First-principles data

Sc5AlGaN7 (R3m) (-0.5% biaxial strain in the (0001) plane) was studied in r2SCAN, where its strain normal to the (0001) plane equals 0.195 %.

NbMoWReSe8 (Pmm2) (-0.75% biaxial strain in the (010) plane) was studied in LDA, where its density of states within about 0.4 eV of the Fermi level equals 0.420 states/eV per atom.

trigonal Pd₂ZrBaSb₂ (#164) (+1.5% biaxial strain in the (0001) plane) was studied in MACE-MPA-0 (machine-learned potential), where its volume equals 25.6 Å³ per atom.

rhombohedral InV₂N (#160) was studied in PET-OMAD-S (machine-learned potential), where its volume equals 12.9 Å³ per atom.

Experiment gives C24H16S2 (P21/c) at ambient pressure a volume of 10.14 Å³/atom (293 K, diffraction). Within rVV10, monoclinic C₂₄H₁₆S₂ (#14) (at 1.5 GPa) is found to have a volume of 8.9 Å³ per atom.

When unstrained Cu3PSe4 (Pmn21) is measured, the band gap is 1.35 eV (optical band gap). Within GW (G0W0 from r2SCAN), orthorhombic Cu₃PSe₄ (#31) (+3% uniaxial strain along [100], other dimensions held) (remark: doubtful: the result may owe much to the strain of another method's geometry) is found to have a computed smallest direct gap of 0.520 eV.

Within PBEsol, orthorhombic CrMg₂CaSe₄ (#69) (remark: not the ground state; doubtful: it relaxed to a cell whose proportions differ from the given one's by over 8%) is found to have a net magnetic moment of 0.00 μB per atom.

tetragonal IrHf₂Ge₂ (#127) was studied in vdW-DF2 (remark: doubtful: it includes the strain energy of another functional's geometry), where its formation energy equals -0.35 eV per atom.

Sc8Fe3RuPd4 (I4/mmm) (at 9 GPa) was studied in r2SCAN, where its change in volume equals -5.986 %.

When TiSrO3 (Pm-3m) is measured, the electron mass is 1.5 mₑ (a cyclotron mass, at a low temperature, by quantum oscillations, on electron-doped single crystals). tausonite (TiSrO₃) was studied in HSE06, where its mean electron effective mass equals 0.57 electron masses.

Within PBEsol, orthorhombic Al₃BN₃Sb (#38) is found to have a density of states within about 0.2 eV of the Fermi level of 0.151 states/eV per atom.

Within optB88-vdW, tetragonal NiRhV₂ (#123) (remark: doubtful: it includes the strain energy of another functional's geometry) is found to have a formation energy of -0.24 eV per atom.